Simulation summary

ZrCu2F8 (I422), (1 0 1) surface plane, film thickness 9.4 Å / r2SCAN+D3(BJ)-ATM / total magnetic moment per atom: 0.18 μB/atom
SnMnTl2Te4 (I-42m), (1 0 0) surface plane, film thickness 4.2 Å / DFT (r2SCAN) (remark: not the ground state) / total magnetic moment per atom: 0.62 μB/atom
Ni2Co2Pt3FePd2 (I4mm) / DFT (r2SCAN) / total magnetic moment per atom: 1.01 μB/atom
CrSeI (P21/m), isolated sheet, 2-layer / r2SCAN+SOC / total magnetic moment per atom: 1.00 μB/atom
Gd2O3, (11-20) film, about 7 Å thick, with Sc for the outermost Gd / HISS / total magnetic moment per atom: 1.40 μB/atom
L10 NiFe / mBEEF / total magnetic moment per atom: 1.72 μB/atom [measured: Fe0.5Ni0.5 (alloy, Fm-3m): saturation moment per atom = 1.65 μB (magnetisation)]
AlCu2Eu (C2/m) / DFT (PBEsol) / total magnetic moment per atom: 1.74 μB/atom
GaPd2Mn, slab cut parallel to the (100) plane, approximately 8 Å in thickness, {110}-oriented in the parent tetragonal frame, aluminum in place of the outermost gallium / hybrid DFT (HSE06) / total magnetic moment per atom: 1.19 μB/atom
Co2RhHf3 (P4/mmm), (1 1 0) surface plane, film thickness 8.9 Å / hybrid DFT (HSE06) / total magnetic moment per atom: 0.26 μB/atom
PtCo5MoNb (P1) / DFT (r2SCAN) / total magnetic moment per atom: 0.50 μB/atom
CrSrBaO4 (P21/m), (0 1 0) surface plane, film thickness 5.8 Å / hybrid DFT (HSE06) / total magnetic moment per atom: 0.29 μB/atom
hcp nickel / DFT (PBEsol) / total magnetic moment per atom: 0.64 μB/atom [measured: Ni (fcc, Fm-3m): saturation moment per atom = 0.616 μB (ground state, T = 0)]
CoSi (Pnma), (100) surface, 5.3 Å film / DFT-LDA / total magnetic moment per atom: 0.37 μB/atom
FeMnTa2 (P4/mmm) / PBEsol+SOC / total magnetic moment per atom: 0.20 μB/atom
HfBi2FeO6 (P21/c) / r2SCAN+rVV10 / total magnetic moment per atom: 0.40 μB/atom
Pd2CoFe (I4/mmm) / PBEsol+SOC / total magnetic moment per atom: 1.37 μB/atom
Ba2VO4 (Fmmm) / v2-sregTM (remark: doubtful: the result may owe much to the strain of another method's geometry) / total magnetic moment per atom: 0.14 μB/atom
ordered Fe2Ga0.5Al2.5 (P4/mmm), (1 1 0) surface plane, film thickness 6.2 Å / DFT (PBEsol) / total magnetic moment per atom: 0.54 μB/atom
MnFe3Co2 (Cmmm), (010) surface, 11.9 Å film / HSEsol / total magnetic moment per atom: 2.66 μB/atom
IrCoAl2 (P4/mmm), (110) surface, 10.3 Å film / DFT (r2SCAN) / total magnetic moment per atom: 0.09 μB/atom
MnAgSe2 (P-3m1), (11-20) surface plane, film thickness 7.5 Å / r2SCAN+rVV10 / total magnetic moment per atom: 1.00 μB/atom
MnPt4Fe2Co3 (P2/m) / DFT-LDA / total magnetic moment per atom: 1.49 μB/atom
GaCuMn (P-62m), (10-10) surface plane, film thickness 20.1 Å / DFT (r2SCAN) / total magnetic moment per atom: 1.27 μB/atom
VHf (Pm-3m) / MS2 / total magnetic moment per atom: 1.43 μB/atom